[DFT-r2SCAN] SrAu2AgAl2(11-20) slab (space group P-3m1), 8.8-Å-thick slab: mean density of states in a window of roughly ±0.2 eV centred on EF = 0.479 states/eV per atom
[DFT-PBEsol] L10 CoPt, substitutional hafnium on the cobalt site (HfCo), substituted fraction x = 1/16: ΔE_sub = -2.44 eV
[DFT-PBEsol] Yb5Cu2Cd (space group I4/mcm), neutral cadmium vacancy (VCd), supercell of 32 atoms (remark: doubtful: the average over energy may be far from the value at the Fermi level itself, and can even change the other way): mean density of states in a window of roughly ±0.4 eV centred on EF = 6.386 states/eV per atom
[DFT-PBEsol] Mg5PdIn2 (space group I4/mmm): incompressibility = 58 GPa
[DFT-HSE06] TiVMo2N4(11-20) slab (space group P-6m2), 7.0-Å-thick slab: vacuum work function = 3.95 eV
[SCAN+rVV10] Cd2HgS2Se (space group I-4m2), neutral Se-on-S antisite, 30-atom cell, from the pure elements (remark: doubtful: it includes the strain energy of another functional's geometry): formation energy = 0.11 eV
[DFT-r2SCAN] RhNi4Cu4(001) slab (space group I4/mmm), 7.0-Å-thick slab (remark: doubtful): total magnetic moment per atom = 0.39 Bohr magnetons per atom
[DFT-r2SCAN] Ag7Cu2 (space group C2/m): incompressibility = 111 GPa
[DFT-PBEsol] Nb4Ag3 (space group P6/mmm): average volume per atom = 17.3 Å³ per atom
[HISS] Fr2WOCl5 (space group I4mm): theoretical band gap Eg = 0.00 eV
[PET-OMAD-S (machine-learned potential)] Nb2CSSe, neutral sulfur vacancy (VS) in a sheet, 35-atom simulation cell, with respect to the elemental phases: formation energy = 1.91 eV
[DFT-PBEsol] Rb2TeAt6 (space group I4/m), (101) surface, 13.5 Å film: theoretical band gap Eg = 1.12 eV
[DFT-r2SCAN] Pt3Ni4 (space group R3m), Fe substituting for Ni (site 3 of 4), 6.25% Fe: mean density of states in a window of roughly ±0.4 eV centred on EF = 0.865 states/eV per atom, degree of spin polarisation around EF = -58.21 %, total magnetization of the cell = 18.27 Bohr magnetons, highest spin moment of any atom = 3.197 Bohr magnetons
[MACE-MPA-0 (machine-learned potential)] La3Au2As4 (space group C2/m): average volume per atom = 25.2 Å³ per atom
[DFT-r2SCAN] vanadium(III) oxyfluoride(100) slab (space group Pnma), 10.5-Å-thick slab: total magnetic moment per atom = 0.67 Bohr magnetons per atom
[B3PW91] Sr2SnO4 (space group Pbam), In substituting for Sn, 1 in 4: theoretical max. energy gap near EF = 3.360 eV, theoretical HOMO-LUMO gap = 0.458 eV, total magnetization of the cell = 1 Bohr magnetons, highest spin moment of any atom = 0.167 Bohr magnetons [observed: undoped Sr2SnO4 (Cmce): optical gap = 4.6 eV (roughly, at an unstated temperature, by optical absorption)]